Calculated properties

crystal, symmetry, system, functional, remark, result, lab value
NiAg₈In₅, "Amm2, no. 38", -, DFT-r2SCAN, -, D(E) averaged from about 0.4 eV below to about 0.4 eV above E_F 0.325 states/eV per atom, -
La2FeAlC, P4/mmm, -, LDA+SOC, -, D(E) averaged from about 0.4 eV below to about 0.4 eV above E_F 0.829 states/eV per atom; highest spin moment of any atom 0.224 μ_B; largest orbital moment magnitude on any atom 0.029 μ_B, -
Mg₂PdO₄, "Imma, no. 74", -, PBE0, -, calculated largest spacing between adjacent energy levels near the Fermi level 3.218 eV; calculated ε(lowest unoccupied) − ε(highest occupied) 3.218 eV, -
Cs2Rh2NiS4, -, "(110) film, about 8 Å thick (on the ordered crystal's own axes), with Te for the outermost S", DFT-HSE06, doubtful, valence band maximum below the vacuum level 3.8 eV, -
antiferrodistortive strontium titanium oxide, -, "S_O center (6-fold site), site fraction 1/24", DFT-HSE06, -, calculated largest spacing between adjacent energy levels near the Fermi level 2.902 eV; calculated ε(lowest unoccupied) − ε(highest occupied) 2.902 eV, "undoped SrTiO3 (perovskite, I4/mcm): band gap = 3.26 eV (single crystal, 3 K, optical absorption)"
LiTl2FeF6, Fm-3m, "neutral He interstitial, 30-atom cell, from the pure elements", r²SCAN+rVV10, doubtful: it includes the strain energy of another functional's geometry, formation energy 0.9 eV, -
Zr3WN6, Cmc21, "Mo substituting for W, 1 in 4", DFT-PBEsol, -, substitutional energy 0.4 eV, -
Y2Mn3NiSi4, P-4m2, -, DFT-r2SCAN, -, unit-cell parameter a 3.913 angstrom; lattice parameter c 10.32 angstrom; crystallographic density D_x 5.398 g/cm³; average nearest-neighbour interatomic distance 2.514 angstrom; average nearest-neighbor distance around Mn (CN = 4) 2.392 angstrom, -